GeAsTe3 (P21/m) / r²SCAN+rVV10 / mean atomic volume 28.6 Å3/atom
Gd3YV4O16 (C222) / DFT (r2SCAN) / mean atomic volume 13.6 Å3/atom
Hf3As2 (Pnma) / DFT (r2SCAN) / mean atomic volume 19.4 Å3/atom
MgSiAsP (I212121) / DFT (r2SCAN) / mean atomic volume 22.0 Å3/atom
Sn3Se3S (P21/m) / DFT (r2SCAN) / mean atomic volume 30.5 Å3/atom
alpha-ZnCl2 / HSE06+D3 / mean atomic volume 24.1 Å3/atom; vs measured: ZnCl2 (P21/c): volume 25.10 Å³/atom (diffraction)
TiMnFe4 (P3m1) / DFT (r2SCAN) / mean atomic volume 12.7 Å3/atom
Mg4ZnSe5 (Cmc21) / HSEsol / mean atomic volume 25.1 Å3/atom
Nd2BiSb (R-3m) / r²SCAN+rVV10 / mean atomic volume 33.2 Å3/atom
Ba2Ag3InSn4 (P-4m2) / DFT (r2SCAN) / mean atomic volume 27.5 Å3/atom
Ag2InAlSe4 (I-4) / hybrid DFT (HSE06) / mean atomic volume 26.5 Å3/atom
Ba (Im-3m) / hybrid DFT (HSE06) / mean atomic volume 67.0 Å3/atom; vs measured: volume 62.50 Å³/atom (5 K, diffraction)